chalcopyrite ZnSnAs₂ [I4̄2d] by r2SCAN => lattice constant a 5.864 Å, c-axis lattice parameter 11.77 Å, density ρ 5.481 g/cm^3, average nearest-neighbour interatomic distance 2.505 Å; vs lab value: a = 5.851, c = 11.704 Å (chalcopyrite, 298 K), density 5.53 g/cm³ (chalcopyrite, pycnometric)
CsRb2Fe2F9 [P63/mmc] by PBE+U => lattice constant a 6.297 Å, c-axis lattice parameter 14.93 Å
Hf4SSe7 [Cm], -1.2% biaxial strain in the (100) plane by PBE+D3(BJ) => lattice constant a 25.06 Å, cell length b 3.662 Å, c-axis lattice parameter 6.325 Å, density ρ 7.676 g/cm^3, average nearest-neighbour interatomic distance 2.626 Å, shortest center-to-vertex distance in the Se coordination polyhedron 2.653 Å
ordered Zr₀.₅Ti₀.₅SeTe [P2/m] by PBE+D3(BJ) => lattice constant a 6.265 Å, cell length b 3.676 Å, c-axis lattice parameter 6.413 Å, density ρ 6.214 g/cm^3, average nearest-neighbour interatomic distance 2.659 Å, β (conventional cell) 92.23 °
TiSi [Cmmm], (001)-plane biaxial strain: +3% by LDA => lattice constant a 3.695 Å, cell length b 4.210 Å, c-axis lattice parameter 3.672 Å, density ρ 4.417 g/cm^3, average nearest-neighbour interatomic distance 2.604 Å, shortest center-to-vertex distance in the Si coordination polyhedron 2.604 Å; vs lab value: unstrained TiSi (orthorhombic, Pnma): density 4.24 g/cm³
CuInSe2 [Fdd2] by PBE => lattice constant a 8.304 Å, cell length b 8.306 Å, c-axis lattice parameter 11.80 Å, density ρ 5.489 g/cm^3, average nearest-neighbour interatomic distance 2.500 Å; vs lab value: CuInSe2 (I-42d): density 5.65 g/cm³ (298 K)
ordered InGa₀.₅Al₀.₅O₃ [Cm] by PBE => lattice constant a 12.62 Å, cell length b 3.238 Å, c-axis lattice parameter 6.030 Å, density ρ 5.749 g/cm^3, average nearest-neighbour interatomic distance 1.932 Å, β (conventional cell) 98.16 °
MgZnAsCl, nanosheet by PBE => lattice constant a 4.007 Å, average nearest-neighbour interatomic distance 2.507 Å, out-of-plane distance between the outermost atoms 3.596 Å, shortest center-to-vertex distance in the Mg coordination polyhedron 2.633 Å, maximum distance from Mg to its first-shell neighbors 3.289 Å
HfTi [C2] by PBEsol => lattice constant a 9.420 Å, cell length b 5.162 Å, c-axis lattice parameter 5.655 Å, density ρ 9.836 g/cm^3, average nearest-neighbour interatomic distance 2.861 Å, β (conventional cell) 123.5 °
B3NP2 [Imm2] by PBEsol => lattice constant a 2.992 Å, cell length b 9.012 Å, c-axis lattice parameter 4.235 Å, density ρ 3.153 g/cm^3, average nearest-neighbour interatomic distance 1.715 Å, shortest center-to-vertex distance in the N coordination polyhedron 1.573 Å
CaZrO2I2 [P4mm] by PBE+D3(BJ) => lattice constant a 3.806 Å, c-axis lattice parameter 9.098 Å, density ρ 5.255 g/cm^3, average nearest-neighbour interatomic distance 2.522 Å, shortest center-to-vertex distance in the Ca coordination polyhedron 2.362 Å, maximum distance from Ca to its first-shell neighbors 2.362 Å
InGaAlN₃ [P3m1] by PBE => lattice constant a 3.301 Å, c-axis lattice parameter 16.22 Å, density ρ 5.499 g/cm^3, average nearest-neighbour interatomic distance 1.964 Å
ScAlSi₂O₇ [C2], (100)-plane biaxial strain: -0.75% by PBE => lattice constant a 6.380 Å, cell length b 8.165 Å, c-axis lattice parameter 4.599 Å, density ρ 3.403 g/cm^3, average nearest-neighbour interatomic distance 1.702 Å, shortest center-to-vertex distance in the Al coordination polyhedron 1.911 Å
Sr2Cu3O4Br2 [I4/mmm], +1% uniaxial strain along [001] by PBEsol => lattice constant a 5.444 Å, c-axis lattice parameter 13.49 Å, density ρ 4.897 g/cm^3, average nearest-neighbour interatomic distance 2.274 Å, shortest center-to-vertex distance in the Sr coordination polyhedron 2.606 Å, maximum distance from Sr to its first-shell neighbors 2.606 Å; vs lab value: unstrained Sr2Cu3O4Br2 (I4/mmm): a = 5.489, c = 13.306 Å (diffraction)
K₂ZnMn₂O₆ [C222₁] by PBE+U => lattice constant a 6.463 Å, cell length b 9.827 Å, c-axis lattice parameter 11.52 Å
TaMoSe₂Te₂ [P6̄m2], under uniaxial strain of +1.2% in the [11̄00] direction by rev-vdW-DF2 => lattice constant a 3.514 Å, c-axis lattice parameter 13.40 Å, density ρ 8.056 g/cm^3, average nearest-neighbour interatomic distance 2.669 Å, shortest center-to-vertex distance in the Mo coordination polyhedron 2.724 Å, maximum distance from Mo to its first-shell neighbors 2.732 Å
Y₂Ag₃CrF₁₂ [P3] by PBE+U => lattice constant a 6.307 Å, c-axis lattice parameter 6.778 Å
V2CN [P4/mmm], -2.4% biaxial strain in the (110) plane by PBE => lattice constant a 2.907 Å, c-axis lattice parameter 4.040 Å, density ρ 6.224 g/cm^3, average nearest-neighbour interatomic distance 2.019 Å, shortest center-to-vertex distance in the N coordination polyhedron 2.019 Å, maximum distance from N to its first-shell neighbors 2.092 Å
ZrO2 [P42/nmc], at 7.5 GPa by PBEsol => lattice constant a 3.542 Å, c-axis lattice parameter 5.079 Å, density ρ 6.423 g/cm^3, average nearest-neighbour interatomic distance 2.066 Å, shortest center-to-vertex distance in the Zr coordination polyhedron 2.066 Å, maximum distance from Zr to its first-shell neighbors 2.066 Å; vs lab value: ZrO2 (tetragonal, P42/nmc) at ambient pressure: a = 5.11 Å (face-centred fluorite-type cell), density 6.1 g/cm³
Sn2SeTe [R-3m] by PBEsol => lattice constant a 4.325 Å, c-axis lattice parameter 21.08 Å, density ρ 6.476 g/cm^3, average nearest-neighbour interatomic distance 3.020 Å
MgMn₃Zn₄O₈ [Cm] by PBE+U => lattice constant a 11.55 Å, cell length b 6.708 Å, c-axis lattice parameter 5.357 Å, β (conventional cell) 90.10 °
GdCoSn [Pnma] by PBE+U => lattice constant a 7.152 Å, cell length b 4.467 Å, c-axis lattice parameter 7.739 Å
CuSn₄ [Ccce], (010)-plane biaxial strain: +1.5% by PBE => lattice constant a 6.506 Å, cell length b 11.87 Å, c-axis lattice parameter 6.492 Å, density ρ 7.131 g/cm^3, average nearest-neighbour interatomic distance 2.817 Å, shortest center-to-vertex distance in the Sn coordination polyhedron 2.817 Å
beta-cristobalite SiO2 [I-42d], +0.5% biaxial strain in the (001) plane by PBE => lattice constant a 5.067 Å, c-axis lattice parameter 7.369 Å, density ρ 2.110 g/cm^3, average nearest-neighbour interatomic distance 1.626 Å, shortest center-to-vertex distance in the Si coordination polyhedron 1.626 Å, maximum distance from Si to its first-shell neighbors 1.626 Å; vs lab value: unstrained SiO2 (amorphous, fused quartz glass): density 2.2 g/cm³ (293 K); unstrained SiO2 (β-cristobalite, I-42d): a = 5.07, c = 7.17 Å
Sn₄Ge₃Si₅ [Cm], P = 4 GPa by PBEsol => lattice constant a 9.917 Å, cell length b 4.074 Å, c-axis lattice parameter 15.70 Å, density ρ 4.597 g/cm^3, average nearest-neighbour interatomic distance 2.424 Å, shortest center-to-vertex distance in the Si coordination polyhedron 2.369 Å
CaFeO₂ [P4/mmm] by PBEsol (remark: doubtful) => lattice constant a 3.788 Å; vs lab value: a = 3.891, c = 3.354 Å (diffraction)
ordered In₀.₅Ga₀.₅As [P3m1], P = 6 GPa by PBE => lattice constant a 4.076 Å, c-axis lattice parameter 6.767 Å, density ρ 5.702 g/cm^3, average nearest-neighbour interatomic distance 2.468 Å, As-site bond length averaged over the 4 nearest neighbours 2.512 Å
ScPbPBr₂ [P6̄m2] by r2SCAN+rVV10 => lattice constant a 4.256 Å, c-axis lattice parameter 11.62 Å, density ρ 4.035 g/cm^3, average nearest-neighbour interatomic distance 2.828 Å
TiSi3O8 [R3m], -3% uniaxial strain along [1-100] by PBEsol => lattice constant a 5.279 Å, c-axis lattice parameter 27.13 Å, density ρ 1.937 g/cm^3, average nearest-neighbour interatomic distance 1.625 Å, shortest center-to-vertex distance in the Ti coordination polyhedron 1.757 Å, maximum distance from Ti to its first-shell neighbors 1.816 Å
Hf₃ZrCN₃ [R3m], under uniaxial strain of -1% in the [0001] direction by PBE => lattice constant a 3.248 Å, c-axis lattice parameter 31.43 Å, density ρ 11.81 g/cm^3, average nearest-neighbour interatomic distance 2.266 Å, shortest center-to-vertex distance in the Zr coordination polyhedron 2.302 Å, maximum distance from Zr to its first-shell neighbors 2.349 Å
ZrTa2C3 [P-3m1], +2.4% uniaxial strain along [0001] by r2SCAN => lattice constant a 3.189 Å, c-axis lattice parameter 8.060 Å, density ρ 11.45 g/cm^3, average nearest-neighbour interatomic distance 2.258 Å, shortest center-to-vertex distance in the Ta coordination polyhedron 2.236 Å, maximum distance from Ta to its first-shell neighbors 2.260 Å
Sr3Ru2SnO9 [P4/mmm] by PBE => lattice constant a 4.019 Å, c-axis lattice parameter 12.07 Å, density ρ 6.196 g/cm^3, average nearest-neighbour interatomic distance 2.155 Å